[DFT (r2SCAN)] triclinic BiLaNa2S4 (P-1, #2), -2% uniaxial deformation along [001]: atomic volume = 24.3 Å³/atom
[vdW-DF3-opt1] BaYCuTe3 (Cmcm): atomic volume = 30.2 Å³/atom [measured: volume = 30.44 Å³/atom (diffraction)]
[DFT (PBEsol)] Li2InGaSe2Te2 (C2): atomic volume = 27.5 Å³/atom
[rVV10] monoclinic C16H6F4N2O2 (P2_1/c, #14), P = 4 GPa: atomic volume = 8.8 Å³/atom [measured: C16H6F4N2O2 (P21/c) at ambient pressure: volume = 10.29 Å³/atom (100 K, diffraction)]
[DFT (LDA)] monoclinic C7H4Cl2O (P2_1, #4), P = 4 GPa: atomic volume = 9.5 Å³/atom [measured: C7H4Cl2O (P21) at ambient pressure: volume = 12.56 Å³/atom (120 K, diffraction)]
[DFT (r2SCAN)] tetragonal CuScZr (P4/nmm, #129): atomic volume = 19.6 Å³/atom
[DFT (r2SCAN)] monoclinic AgBaBiS3 (P2_1/m, #11): atomic volume = 26.4 Å³/atom
[r2SCAN+D3(BJ)] triclinic C28H26Pb2 (P-1, #2): atomic volume = 10.4 Å³/atom
[PET-OMat-S (machine-learned potential)] cubic AgNi4Se8 (F-43m, #216): atomic volume = 20.7 Å³/atom
[DFT (PBEsol)] trigonal CdHg2MgSe4 (P3m1, #156), P3m1 ordered phase, 10% dissimilar pairs: atomic volume = 28.1 Å³/atom
[DFT (PBEsol)] tetragonal LaNSc2Zn (P4/mmm, #123): atomic volume = 19.5 Å³/atom
[rev-vdW-DF2] orthorhombic MoNbS8W2 (Pmm2, #25): atomic volume = 18.1 Å³/atom
[DFT (PBEsol)] orthorhombic trisodium phosphate (Pnma, #62): atomic volume = 13.9 Å³/atom
[DFT (PBEsol)] cubic InPd3 (Pm-3m, #221): atomic volume = 15.6 Å³/atom
[DFT (r2SCAN)] orthorhombic NiPt2Zn (Pmmm, #47), in the ferromagnetic phase: atomic volume = 13.7 Å³/atom
[DFT (PBEsol)] monoclinic CSi2Ti2V2 (Cm, #8): atomic volume = 13.0 Å³/atom